{"formula": "PbBeO4H4", "sg": "P21", "case": "compare: mixture", "xc": "LDA", "volume in LDA [Å³ per atom]": 8.46, "formation energy in LDA [eV per atom]": -1.609}
{"formula": "CsSrBr3", "sg": "Pnma", "case": "compare: mixture", "xc": "LDA", "volume in LDA [Å³ per atom]": 36.96, "formation energy in LDA [eV per atom]": -2.033}
{"formula": "CsLa2I5", "sg": "I4/mcm", "case": "compare: mixture", "xc": "LDA", "volume in LDA [Å³ per atom]": 36.15, "formation energy in LDA [eV per atom]": -1.459}
{"formula": "Ni2PaB2C", "sg": "I4/mmm", "case": "compare: mixture", "xc": "LDA", "volume in LDA [Å³ per atom]": 10.41, "formation energy in LDA [eV per atom]": -0.544}
{"formula": "MoB3P5", "sg": "P3m1", "case": "compare: mixture", "xc": "LDA", "volume in LDA [Å³ per atom]": 12.72, "formation energy in LDA [eV per atom]": -0.468}
{"formula": "SrN6", "sg": "Fddd", "case": "compare: mixture", "xc": "LDA", "volume in LDA [Å³ per atom]": 13.79, "formation energy in LDA [eV per atom]": -0.477, "expt.": "formation enthalpy = 8.8 kJ/mol, or 0.013 eV/atom (298 K)"}
{"formula": "IrLaSi3", "sg": "I4mm", "case": "compare: mixture", "xc": "LDA", "volume in LDA [Å³ per atom]": 17.47, "formation energy in LDA [eV per atom]": -0.913, "expt.": "volume = 18.04 Å³/atom (diffraction)"}
{"formula": "FeTaAs", "sg": "Pnma", "case": "compare: mixture", "xc": "LDA", "volume in LDA [Å³ per atom]": 13.22, "formation energy in LDA [eV per atom]": -0.496, "largest moment on an atom in LDA [μB]": 0.00}
{"formula": "PrLaN2", "sg": "P3m1", "case": "compare: mixture", "xc": "LDA", "remark": "4f levels left out", "volume in LDA [Å³ per atom]": 20.31, "formation energy in LDA [eV per atom]": -1.453}
{"formula": "Be3Ni6Si2", "sg": "R-3m", "case": "compare: mixture", "xc": "LDA", "volume in LDA [Å³ per atom]": 9.34, "formation energy in LDA [eV per atom]": -0.554}
{"formula": "Os3ThB2", "sg": "P6/mmm", "case": "compare: mixture", "xc": "LDA", "volume in LDA [Å³ per atom]": 13.33, "formation energy in LDA [eV per atom]": -0.361}
{"formula": "Na6Si2O8", "sg": "P1", "case": "compare: mixture", "xc": "LDA", "volume in LDA [Å³ per atom]": 11.67, "formation energy in LDA [eV per atom]": -2.240}
{"formula": "Cu2TeS3", "sg": "Cm", "case": "compare: mixture", "xc": "LDA", "volume in LDA [Å³ per atom]": 18.27, "formation energy in LDA [eV per atom]": -0.139}
{"formula": "Au3KSe2", "sg": "P-3m1", "case": "compare: mixture", "xc": "LDA", "volume in LDA [Å³ per atom]": 25.11, "formation energy in LDA [eV per atom]": -0.323}
{"formula": "CaPtC2N2", "sg": "Amm2", "case": "compare: mixture", "xc": "LDA", "volume in LDA [Å³ per atom]": 15.96, "formation energy in LDA [eV per atom]": -0.368}
{"formula": "CuSrBa3O5", "sg": "Cmcm", "case": "compare: mixture", "xc": "LDA", "volume in LDA [Å³ per atom]": 17.53, "formation energy in LDA [eV per atom]": -2.496, "largest moment on an atom in LDA [μB]": 0.00}
{"formula": "ordered Mg0.75Cd0.25S", "sg": "Pmn21", "case": "compare: mixture", "xc": "LDA", "volume in LDA [Å³ per atom]": 22.34, "formation energy in LDA [eV per atom]": -1.256}
{"formula": "Cu2SrGeSe4", "sg": "Ama2", "case": "compare: mixture", "xc": "LDA", "volume in LDA [Å³ per atom]": 22.25, "formation energy in LDA [eV per atom]": -0.695}
{"formula": "CuSrAs", "sg": "P63/mmc", "case": "compare: mixture", "xc": "LDA", "volume in LDA [Å³ per atom]": 20.86, "formation energy in LDA [eV per atom]": -0.847}
{"formula": "In2Na2GeS6", "sg": "I-42d", "case": "compare: mixture", "xc": "LDA", "volume in LDA [Å³ per atom]": 25.01, "formation energy in LDA [eV per atom]": -0.724, "expt.": "In2Na2GeS6 (Cc): volume = 25.07 Å³/atom (293 K, diffraction)"}
{"formula": "Al3Fe2Y3O12 garnet", "case": "compare: mixture", "xc": "LDA", "volume in LDA [Å³ per atom]": 10.89, "formation energy in LDA [eV per atom]": -3.084, "largest moment on an atom in LDA [μB]": 3.76}
{"formula": "NaSbO3", "sg": "R-3c", "case": "compare: structure", "xc": "LDA", "volume in LDA [Å³ per atom]": 11.20, "formation energy in LDA [eV per atom]": -1.830, "expt.": "NaSbO3 (R-3): volume = 12.92 Å³/atom (diffraction)"}
{"formula": "Sn5Ni3Cs", "sg": "P6/mmm", "case": "compare: unasked", "xc": "LDA", "volume in LDA [Å³ per atom]": 24.18, "formation energy in LDA [eV per atom]": -0.269}
{"formula": "ZnPd2Zr", "sg": "Fm-3m", "case": "compare: structure", "xc": "LDA", "volume in LDA [Å³ per atom]": 15.52, "formation energy in LDA [eV per atom]": -0.665}